compound & space group & system & functional & result & expt. \\
\hline
Sn$_{2}$Zn$_{2}$As$_{3}$Sb & #5 & - & MACE-MPA-0 (machine-learned potential) & mean atomic volume 28 Å^3/atom & - \\
A15 Cr$_{3}$Si & - & - & PBEsol & mean atomic volume 11 Å^3/atom & volume 11.81 Å³/atom (diffraction) \\
RbAuC2 & P4/mmm & -4.5% uniaxial strain along [001] & PBEsol & min. optical phonon freq. at Γ (imag. as negative) 32.50 1/cm; mean electronic dielectric constant ε$_{∞}$ 4.775; directionally averaged long-wavelength refractive index 2.185 & - \\
GaIn$_{2}$Zr & #139 & - & PET-OMat-S (machine-learned potential) & VRH shear modulus G 56.79 GPa; E$_{VRH}$ 139.4 GPa; elastic stiffness c11 147.2 GPa; elastic stiffness c12 79.72 GPa; elastic stiffness c13 37.44 GPa; elastic stiffness c33 164.1 GPa & - \\
GaFe$_{2}$B$_{2}$ & #65 & - & r2SCAN & net magnetic moment μ 0.6 Bohr magnetons per atom & - \\
ScK$_{3}$Cl$_{6}$ & #148 & +2.4% [0001] uniaxial strain, lateral dimensions fixed & HSE12 & min. optical phonon freq. at Γ (imag. as negative) 54.68 1/cm & - \\
FePt3B2 & Fmm2 & - & optB88-vdW & net magnetic moment μ 0.4 Bohr magnetons per atom & - \\
In$_{4}$AsPBi$_{2}$ & #82 & - & PET-MAD-S 1.6 (machine-learned potential) & min. optical phonon freq. at Γ (imag. as negative) 37.34 1/cm & - \\
Al2Cu2SeSTe2 & C2, no. 5 & +3% uniaxial deformation along [010], cell otherwise fixed & PBEsol & strain energy 5.479 meV/atom; uniaxial stress (+ tensile, − compressive) 2.499 GPa & - \\
Zr3IrAu2Zn3 & P-62m & - & PBEsol & min. optical phonon freq. at Γ (imag. as negative) 57.58 1/cm; e-ph resistivity at 300 K (I ∥ ab) 111.4 μΩ·cm; c-axis ρ$_{e}$-ph at 300 K 31.56 μΩ·cm; λ$_{ep}$ 0.606; electron MFP at 300 K 3.884 nm & - \\
GaRh$_{2}$Ba & #166 & - & PBEsol & elastic stiffness c13 21.54 GPa; elastic stiffness c33 106.7 GPa; elastic stiffness c44 10.98 GPa; ħω_p (directional average) 3.760 eV; bare in-plane plasma frequency ω$_{p}$,ab 4.424 eV; orientation-averaged ρλ product 16.04 10⁻¹⁶ Ω m² & - \\
FeLu$_{2}$KSe$_{6}$ & #148 & - & HSE06 & near-Fermi-level density of states (DOS, window half-width ≈ 0.2 eV) 0.254 states/eV per atom; spin polarization ratio near the Fermi energy 68.43 %; highest spin moment of any atom 3.868 μ_B & - \\